First-principles data

Fe-Ni compound FeNi (No. 166)
functional: DFT (r2SCAN)
maximum local moment m_max: 2.91 μB
μ0M: 1.83 T
Fermi-level spin polarization magnitude: 71 %
energy gain of the FM state over the most stable alternative spin configuration: 83 meV per magnetic atom
measured: FeNi (alloy, Fm-3m): ordered moment = 2.6 μB (for Fe, neutron diffuse scattering); FeNi (Fm-3m): saturation magnetisation = 1.596 T (298 K)

lithium aluminum oxide LiAlO₂ (No. 186), gap: HSE06
functional: the Bethe-Salpeter equation (on r2SCAN's bands, from HSE06's gap)
excitation energy of the lowest bright exciton (using the HSE06 band gap): 7.66 eV

EuTh(BO3)2 (R-3)
functional: r2SCAN+U, with Eu²⁺ and U = 5 eV
bottom of the unoccupied 4f states (r2SCAN+U): 13.0 eV
highest filled 4f level in r2SCAN+U: 2.3 eV

WReC (P63/mmc), no spin
functional: DFT (r2SCAN)
density: 17.75 g/cm3
energy of cohesion: 7.67 eV atom⁻¹
total DOS at the Fermi energy: 0.52 per eV per atom

lithium protactinium oxide Li₃PaO₄ (No. 13)
functional: DFT (r2SCAN)
average volume per atom: 11.2 Å3/atom

NaLaNbMoO6 (P21)
functional: DFT (r2SCAN)
total magnetic moment per atom: 0.00 μ_B/atom

cesium sodium lead oxide Cs₃NaPb₇O₁₆ (No. 63)
functional: r2SCAN+rVV10
theoretical band gap: 1.65 eV

Ru₄SbTe₇ (No. 146)
functional: vdW-DF-cx
formation energy: -0.26 eV atom⁻¹

Cs-K-Bi compound CsK₂Bi (No. 225)
functional: HSEsol
theoretical band gap: 1.01 eV

Mn₂Cr(PO₄)₂ (No. 14)
functional: r2SCAN+U
total magnetic moment per atom: 0.00 μ_B/atom

manganese iron scandium telluride MnFeScTe₃ (No. 188)
functional: DFT (r2SCAN)
spin polarisation of the current along its most favourable direction: 0.0 %
maximum altermagnetic splitting ΔE_max: 0.35 eV
energy of the lowest non-altermagnetic order relative to the lowest altermagnetic order: 4.5 meV per magnetic atom

zinc iron fluoride ZnFe₄F₁₄ (No. 5)
functional: r2SCAN+U
theoretical band gap: 4.02 eV

gadolinium niobium boride GdNb₂B₆ (No. 191)
functional: DFT (r2SCAN)
bulk elastic modulus: 241 GPa

KAuH2 (I4/mcm)
functional: an optimally tuned hybrid (PBE-based)
tuned percentage of short-range HF exchange: 37.0 %
quadratic spread of the Wannier function used to tune the functional: 2.53 Å²

CdInBr3 (Cmcm)
functional: DFT (r2SCAN)
r2SCAN-calculated ε_inf: 4.94

Zr₂CS (No. 166)
functional: DFT (r2SCAN)
bulk elastic modulus: 165 GPa
measured: Zr2CS (P63/mmc): bulk modulus = 186 GPa (powder, 295 K, synchrotron XRD in a diamond anvil cell to 46 GPa)